DFT results

crystal  space group  case  experimental value  method  remark  result
MoS4W  -  2D sheet  -  DFT-PBE  -  electron affinity χ 4.10 eV
NaCl-type hafnium(IV) carbide  -  -  -  DFT-PBE  -  V/N 12.5 Å³ per atom
L12 MnNi3  Pm-3m, #221  -  saturation moment per atom 1.1 μB (Cu3Au type, 0 K, ordered state)  DFT-PBE  -  magnetic moment per atom 1.15 μB/atom
BiLiNb2O6  P4/mmm, #123  -  -  revPBE  doubtful: it includes the strain energy of another functional's geometry  formation energy -2.03 eV atom⁻¹
cubic barium titanium oxide  -  -2.4% [110] uniaxial strain  unstrained BaTiO3 (Pm-3m): volume 13.61 Å³/atom (diffraction)  DFT (r2SCAN)  -  V/N 12.6 Å³ per atom
Mg3O4Zn  Imm2, #44  +1% [100] uniaxial strain  -  DFT-PBE  -  reciprocal of the direction-averaged inverse hole effective mass 1.977 mₑ; strain energy 0.320 meV per atom; σ (uniaxial, tension positive) 0.952 GPa
GeNi4Pt  P-6m2, #187  -  -  BLYP  -  DOS within ~0.2 eV of E_F 1.257 states/eV per atom
TiSe2  -  sheet  -  SevenNet-0 (machine-learned potential)  without LO-TO splitting  highest-frequency Γ mode without LO–TO splitting 302 1/cm
CoCuPt2  I-4m2, #119  -  -  SevenNet-l3i5 (machine-learned potential)  -  softest optical mode frequency at q = 0 (negative if unstable) 104.7 1/cm
Ag2GaAlTe4  I-4  -  -  PET-MAD-S 1.6 (machine-learned potential)  -  incompressibility 46 GPa
Ba2NbO6Zr  P4/mmm, #123  -  -  DFT-PBE  doubtful: it includes the strain energy of another functional's geometry  formation energy -3.03 eV atom⁻¹
SSe2TeZn4  P3m1, #156  +2.4% biaxial strain parallel to (0001), zero out-of-plane strain  -  Stillinger-Weber (force field)  -  strain energy 17.65 meV per atom; average in-plane stress (tensile positive) 4.669 GPa
CuGeMg2O4  R3m, #160  -  -  DFT-PBE  -  D_calc 4.891 g/cm^3; average nearest-neighbour interatomic distance 2.138 Å; lattice constant a 3.096 Å; lattice parameter c 30.52 Å; average nearest-neighbor distance at the 6-coordinate Cu site 2.239 Å
HfO8TiV2  Cmm2, #35  (010) biaxial strain, ε = -2%  -  DFT (r2SCAN)  -  maximum first-shell bond length around vanadium 2.013 Å; strain perpendicular to the (010) plane 0.905 %
Ga2InP2Sb  I-4m2, #119  -  -  PET-OMat-S (machine-learned potential)  -  incompressibility 56 GPa
GePb3  P-4m2, #115  -  -  PET-OMAD-S (machine-learned potential)  -  V/N 36.4 Å³ per atom
O4SiSn  I41/amd, #141  -  -  CHGNet 0.3.0 (machine-learned potential)  -  V/N 11.2 Å³ per atom
O2Sc2Se  I4/mmm, #139  pressure: 10 GPa  -  hybrid DFT (HSE06)  -  calculated energy gap 2.03 eV
SiTa  I41md, #109  -  -  PET-MAD-S 1.6 (machine-learned potential)  -  elastic tensor component C44 112.9 GPa; Hill-averaged Poisson ratio 0.251; polycrystalline longitudinal sound velocity 5.383 km s⁻¹; transverse elastic wave velocity in the polycrystal 3.106 km s⁻¹; θ_D from elastic constants 400.4 K
CoNiAl2  Fm-3m  -  -  DFT (r2SCAN)  -  magnetic moment per atom 0.30 μB/atom
tetragonal lead titanium oxide  P4mm, #99  -1.5% [001] uniaxial strain  unstrained PbTiO3 (P4mm): density 7.94 g/cm³; unstrained PbTiO3 (tetragonal perovskite (E2_1), P4mm): a = 3.9, c = 4.14 Å  DFT-PBEsol  -  lattice constant a 3.874 Å; D_calc 7.995 g/cm^3; average nearest-neighbour interatomic distance 1.995 Å; maximum first-shell bond length around oxygen 1.968 Å; ⟨ε_⊥⟩ 0.318 %
Ge3SnTe4  Cm, #8  (001) biaxial strain, ε = -1%  -  DFT-PBEsol  doubtful: the gap is so narrow that the bands may be inverted  electron effective mass m* 0.14 mₑ
NbZn3  Pm-3m, #221  in the MnZn3 lattice  -  MACE-MPA-0 (machine-learned potential)  -  softest optical mode frequency at q = 0 (negative if unstable) 172.3 1/cm
Mn3O8Ru  Pm, #6  +0.8% [100] uniaxial strain  -  DFT-PBEsol  not the ground state; doubtful  magnetic moment per atom 0.59 μB/atom
L12 Pt3Sn  -  -  volume 16.00 Å³/atom (diffraction)  DFT-PBEsol  -  V/N 16.0 Å³ per atom
CdMg5O6  Cm, #8  -  -  DFT-PBEsol  -  average nearest-neighbor distance at the 4-coordinate Mg site 1.987 Å
NbPt3S6Se2  P2/m, #10  -  -  GFN1-xTB (tight binding)  without LO-TO splitting  highest-frequency Γ mode without LO–TO splitting 400 1/cm
tetratantalum hafnium pentacarbide  R-3m, #166  +1% biaxial strain parallel to (0001), zero out-of-plane strain  -  PET-OMAD-S (machine-learned potential)  -  strain energy 4.515 meV per atom; average in-plane stress (tensile positive) 6.343 GPa
NaBaCeAsO6  F-43m  -4.5% biaxial strain in the (001) plane  -  hybrid DFT (HSE06)  -  calculated energy gap 4.15 eV
In3O6Sc  R3, #146  -  -  MACE-MPA-0+D3(BJ) (machine-learned potential)  without LO-TO splitting  highest-frequency Γ mode without LO–TO splitting 600 1/cm
Sn3S4Se2  P3m1  +3.6% biaxial strain in the (0001) plane, other dimensions held  -  LAK  doubtful: it includes the strain energy of another functional's geometry  strain energy -3.961 meV per atom
GeO4Si  C2, #5  -0.75% [100] uniaxial strain  -  PET-MAD-S 1.6 (machine-learned potential)  -  V/N 15.3 Å³ per atom